PBEsol predicts that PuNi5 [P6/mmm, No. 191] ((0001) biaxial strain, ε = +1%) has a strain normal to the (0001) plane of -0.656 %.
SevenNet-l3i5 (machine-learned potential) predicts that Sc3O [R-3c, No. 167] (remark: without LO-TO splitting) has a highest zone-center phonon of 366 cm⁻¹.
PBE+U predicts that RbK2CoF5 [P4/mbm] has a lattice constant a of 7.302 Å and a lattice constant c of 6.310 Å.
r2SCAN+SOC gives Pd5Bi [Cmme, No. 67] (uniaxially strained by +2.25% along [100]) a density of states within about 0.4 eV of the Fermi level of 0.696 states/eV per atom.
PBEsol predicts that Rh2NiCuAl4 [Amm2, No. 38] has a bulk modulus of 180 GPa.
r2SCAN+rVV10 gives SbInPAs [R3m, No. 160] (2 GPa) a volume of 28.5 Å³ per atom.
mTASK predicts that PbSnSb2O8 [C2/m, No. 12] has a theoretical smallest direct gap of 2.948 eV.
rev-vdW-DF2 gives tungsten diselenide (WSe2) [P-6m2, No. 187] (under +3.6% shear between [11-20] and [1-100]) (remark: doubtful) an electron effective mass of 0.52 electron masses.
PBEsol predicts that Rb4KNaLi2Te4 [I-42m, No. 121] has a volume of 36.0 Å³ per atom.
PBEsol predicts that SbSO [I4/mmm, No. 139] has a formation energy of -0.75 eV per atom.
TPSS gives AuAlTeSe [P4mm, No. 99] a density of states within about 0.2 eV of the Fermi level of 0.240 states/eV per atom.
PBEsol predicts that AuBe5-type UNi5 ((001) biaxial strain, ε = +1%) has an energy relative to the unstrained cell of 2.149 meV/atom and a mean in-plane stress, positive in tension of 2.771 GPa.
MS2 gives Al3B3P4As2 [P3m1] a formation energy of -0.26 eV per atom.
HSE06+D3 gives ScHI2 [R3m, No. 160] (under +1.5% shear between [1-100] and [0001]) a theoretical smallest direct gap of 3.329 eV, a hole mass (harmonic mean over directions) of 0.885 m_e, an energy relative to the unstrained cell of 0.063 meV/atom and a shear stress of 0.056 GPa.
HSE06+D3(BJ) gives Ti4S4Se3Te [P3m1, No. 156] (keeping the Hf4S4Se3Te lattice) a theoretical band gap of 0.00 eV.
LDA gives silicon diselenide (SiSe2) [P-3m1, No. 164] a volume of 20.6 Å³ per atom. In experiments on SiSe2 (Ibam), the volume is 28.25 Å³/atom (diffraction).
SevenNet-0 (machine-learned potential) predicts that ZrNi2Ge [P63/mmc, No. 194] ((0001) biaxial strain, ε = +2.4%) has a volume of 15.0 Å³ per atom.
HSE06 gives Sr2IrGa2 [C2/m, No. 12] a formation energy of -0.49 eV per atom.
HSE06 predicts that CoPt2Ni8 [C2/m, No. 12] ((010) biaxial strain, ε = -0.5%) has a density of states within about 0.4 eV of the Fermi level of 0.357 states/eV per atom, a spin polarisation near the Fermi level of -38.96 % and a largest spin moment on one atom of 2.162 μB.
r2SCAN gives Pb4Cd2Te5Se [C2/m, No. 12] ((001) biaxial strain, ε = -2%) a lattice constant a of 7.677 Å, a lattice constant b of 13.07 Å, a lattice constant c of 7.953 Å, a density of 7.854 g/cm³, a mean distance to the nearest neighbour of 3.023 Å and a shortest distance from Pb to its first shell of neighbours of 3.020 Å.
HSE06 gives CaAgAs2 [P4/nmm, No. 129] (remark: doubtful: it relaxed to a cell whose proportions differ from the given one's by over 8%) a formation energy of -0.47 eV per atom.
HISS predicts that LiNbIrAl [F-43m, No. 216] has a theoretical smallest direct gap of 1.890 eV and a hole mass (harmonic mean over directions) of 0.273 m_e.
HSE06 predicts that KBiSeTe [R3m, No. 160] has a volume of 33.7 Å³ per atom.
PBEsol predicts that NbSbTe [P4/nmm] (on the lattice of PuSbTe) has a mean distance to the nearest neighbour of 3.034 Å and a mean distance from the Nb site to its 9 nearest neighbours of 3.141 Å.